First-principles data

HSE03 predicts that Hg7 S5 Te2 [R3m, No. 160] (at the lattice parameters of Cd$_{7}$S$_{5}$Te$_{2}$) has a computed electronic band gap of 0.00 eV. HSE06 hybrid DFT predicts that Ag1 Cu2 Sb1 Se4 [I-42m, No. 121] (at the lattice parameters of AgCu$_{2}$PSe$_{4}$) has a computed electronic band gap of 0.43 eV. HSE06@PBE predicts that α-ruthenium tetraphosphide [P2$_{1}$/c, No. 14] has a computed electronic band gap of 1.35 eV. As measured, it has a band gap of 0.38 eV (r, CdP4 type, powder, 300 to 500 K, thermal gap, twice the resistivity activation energy, resistivity vs temperature). DD-RSH-CAM gives Na1 Rb1 S1 [F-43m, No. 216] a computed electronic band gap of 4.13 eV. HSE06 hybrid DFT predicts that Al2 Ga1 N3 [P4/nmm, No. 129] (+1.2% biaxial strain parallel to (110)) has a computed electronic band gap of 3.47 eV. Experiment gives Al2 Ga1 N3 (alloy, P63mc) a band gap of 4.87 eV (film, optical transmittance and reflectance). N12 gives In1 V2 [I4/mmm, No. 139] (-1% biaxial strain parallel to (001)) a computed electronic band gap of 0.00 eV. r2SCAN+SOC gives Na3BiS4 [I-42m] a computed electronic band gap of 1.61 eV. HISS predicts that SrBi2O4 [C2/m] (on the lattice of CaBi2O4) has a computed electronic band gap of 3.12 eV.